Comparing methods with experiment: Curie-Weiss temperature

olivine-type Mn2SiSe4. Calculations give -276 K with r2SCAN meta-GGA. Experiment gives -336 K (by magnetic susceptibility, on a polycrystal).

hexagonal GdInO3. Calculations give -17 K with r2SCAN meta-GGA. Experiment gives -7.41 K (from a Curie–Weiss fit, on a powder).

zincochromite (ZnCr2O4). Calculations give -141 K with r2SCAN+U. In the lab it is -390 K (spinel, magnetic susceptibility), -380 K (spinel), -392 K (spinel) and -398 K (from the magnetic susceptibility, on a polycrystal).

Sr2NiWO6 (I4/m). Calculations give -54 K with r2SCAN+U. Experiment gives -175 K (double perovskite).

MnBr2 (P-3m1). Calculations give 6 K with r2SCAN+U+rVV10 fit to orders and 5.5 K with r2SCAN+U+rVV10. In the lab it is -2 K (fit 70-180 K).

Li3Ni2SbO6 (C2/m). Calculations give 16 K with r2SCAN+U. In the lab it is 8 K (polycrystal, approximate, Curie-Weiss fit above 100 K, magnetic susceptibility).

(NH4)2FeF5·H2O (Pbcn). Calculations give -11 K with r2SCAN+U+rVV10. In the lab it is -8.5 K (magnetic susceptibility).

O3-type NaCrS2 (R-3m). Calculations give 147 K with r2SCAN meta-GGA. In the lab it is 30 K and 37 K.